With DFT (LDA), we obtain for the (100) surface of Mn2SiGe (space group P21) (13.7 Å film) a density of states within about 0.2 eV of the Fermi level of 0.755 states/eV per atom, a spin polarisation near the Fermi level of -24.59 % and a largest spin moment on one atom of 2.600 μB.
Calculations on ordered Mg<sub>0.25</sub>Cd<sub>0.5</sub>Zn<sub>0.25</sub>Te<sub>0.5</sub>Se<sub>0.5</sub> (space group #1) with MACE-MPA-0 (machine-learned potential) yield a bulk modulus of 40 GPa.
Calculations on ferroelectric LiNbO<sub>3</sub> (space group #161) with DFT-PBEsol yield an elastic constant C44 of 61.70 GPa, a Poisson's ratio (Hill average) of 0.258, a longitudinal speed of sound in a polycrystal of 6.637 km/s, a transverse speed of sound in a polycrystal of 3.792 km/s and an elastic Debye temperature of 572.8 K. As measured, LiNbO3 (R3c) has a C44 of 60 GPa (trigonal, 298 K), a Poisson's ratio of 0.25, a longitudinal speed of sound of 7.4 km/s, a transverse speed of sound of 3600 m/s, or 3.6 km/s (single crystal, quasi-shear wave, about 5 deg from Z axis in Y-Z plane) and a Debye temperature of 503 K (diffraction, niobium-rich crystal, X-ray Debye-Waller factor).
Calculations on NbP (space group I41md) with DFT-r2SCAN yield a formation energy of -1.1 eV/atom.
Calculations on a (0 0 1) slab of scheelite-type CaMoO<sub>4</sub> (5.7 Å thick) with DFT-PBE (remark: doubtful: it includes the strain energy of another functional's geometry) yield a surface energy of 0.4 J/m2.
Calculations on Hf2TiC3 (space group Immm) with DFT-PBE yield a density of states within about 0.2 eV of the Fermi level of 0.144 states/eV per atom.
With DFT-PBEsol, we obtain for a (1 0 0) slab of ordered AlP<sub>0.6</sub>Sb<sub>0.4</sub> (space group #119) (8.1 Å thick) an ionization potential of 4.9 eV.
With PET-OMat-S (machine-learned potential), we obtain for ordered Ta<sub>0.25</sub>Nb<sub>0.75</sub>As<sub>0.25</sub>P<sub>0.75</sub> (space group #8) a bulk modulus of 184 GPa.
Calculations on a sheet of Ge2PbC3 (space group P3m1) (1 layer) with DFT (LDA) (remark: doubtful) yield a work function of 4.3 eV.
With DFT-PBEsol, we obtain for a (0 1 0) slab of ScGaAlN<sub>3</sub> (space group #44) (6.5 Å thick) a mean distance to the nearest neighbour of 2.073 Å, a distance between the film's outermost nuclei of 4.405 Å and a shortest distance between two atoms of 2.031 Å.
Calculations on the (010) surface of AuCu3Sn4 (space group C2/m) (6.4 Å film) with DFT-PBE yield a work function of 4.3 eV.
With DFT-PBEsol, we obtain for a neutral magnesium monovacancy in ordered K<sub>0.5</sub>Na<sub>0.5</sub>MgAs (space group #99) (24-atom supercell) (remark: doubtful) a net spin moment of the cell of 0.224 μB and a largest spin moment on one atom of 0.029 μB.
Calculations on Fe<sub>4</sub>Ni (space group #12) with PET-OMat-S (machine-learned potential) yield a lowest optical phonon at the zone centre (negative if imaginary) of 122.2 cm⁻¹.
Calculations on AgTaS<sub>3</sub> (space group #63) with DFT-PBE yield a volume of 19 Å³/atom. Experimentally, it has a volume of 18.39 Å³/atom (diffraction).
Calculations on a (11-20) slab of GaAlNP (space group #156) (3.5 Å thick) with HSEsol yield a computed smallest direct gap of 3.404 eV.
Calculations on a slab cut parallel to the (110) plane of TiO<sub>2</sub> (thickness ~10 Å, S replacing the outermost O atoms) with DFT (LDA) (remark: doubtful) yield a density of states within about 0.2 eV of the Fermi level of 0.195 states/eV per atom and a spin polarisation near the Fermi level of 20.69 %.
Calculations on ordered Ta<sub>0.5</sub>Nb<sub>0.5</sub>W (space group #10) with LAK (remark: doubtful: it includes the strain energy of another functional's geometry) yield a formation energy of 0.0 eV/atom.
Calculations on a (1 0 0) slab of Pb<sub>4</sub>SnSe<sub>5</sub> (space group #139) (4.3 Å thick) with DFT (LDA) yield an ionization potential of 4.9 eV.
Calculations on potassium replacing barium in BaPbSSe (space group #160) (1/7 substitution) with DFT-PBE yield a lattice constant a of 4.474 Å, a lattice constant c of 21.97 Å, a mean distance from the doped site to its 6 nearest neighbours of 3.301 Å and a change in volume per atom of -0.762 %.
With DFT-r2SCAN, we obtain for a (11-20) slab of ordered PbS<sub>0.5</sub>Se<sub>0.5</sub> (space group #166) (8.6 Å thick) an ionization potential of 4.9 eV.
With DFT-PBEsol, we obtain for a (1 0 0) slab of Co<sub>3</sub>Cu (space group #139) (7.0 Å thick) a magnetic moment of 1.3 μB/atom.
With SevenNet-0 (machine-learned potential), we obtain for a (0 0 1) slab of ordered ReSi<sub>0.5</sub>Ge<sub>0.5</sub> (space group #4) (9.7 Å thick) a surface energy of 1.5 J/m2.
With HSEsol, we obtain for an atomically thin sheet of ZrVS<sub>4</sub> a largest spin moment on one atom of 1.130 μB.
Calculations on NbMoB<sub>4</sub> (space group #191) with vdW-DF-C09 yield a density of states within about 0.4 eV of the Fermi level of 0.382 states/eV per atom.
Calculations on Sr substituting for K in K2PdCl4 (space group P4/mmm) (under +0.75% of biaxial strain in the (001) plane, 1 in 8) with DFT (LDA) (remark: doubtful) yield a net spin moment of the cell of 0.307 μB and a largest spin moment on one atom of 0.040 μB.
With DFT-PBE, we obtain for Ta<sub>3</sub>Ge<sub>4</sub>Si<sub>2</sub> (space group #21) a computed band gap of 0.0 eV.
With MACE-MPA-0 (machine-learned potential), we obtain for platinum on a lattice site in Rh (1/27 substitution) a substitution energy of -0.1 eV.
Calculations on tetragonal SrZrO3 (space group I4/mcm) with DFT-PBEsol (remark: doubtful) yield a formation energy of -3.4 eV/atom. In experiments on SrZrO3 (Pnma), the formation enthalpy is -1778.2 kJ/mol (298 K).
Calculations on silicon replacing nitrogen (site 1 of 2) in BN (space group #187) (1/24 substitution) with r2SCAN+rVV10 yield a substitution energy of 8.7 eV.
With DFT-r2SCAN, we obtain for NiAl (space group C2/m) a lattice constant a of 11.11 Å, a lattice constant b of 2.702 Å, a lattice constant c of 5.045 Å, a density of 5.838 g/cm³, a mean distance to the nearest neighbour of 2.439 Å and a β of the conventional cell of 105.1 °. Experiment gives NiAl (Pm-3m) a density of 5.9 g/cm³ (298 K).
With PET-OMAD-S (machine-learned potential), we obtain for a neutral antimony monovacancy in InGaSbBi (space group #160) (vs. pure elements, 28 atoms/cell) a formation energy of 1.3 eV.
With LAK, we obtain for a sheet of Sn3ZnO4 (space group Pmm2) (1 layer) (remark: doubtful: it includes the strain energy of another functional's geometry) a formation energy of -1.4 eV/atom.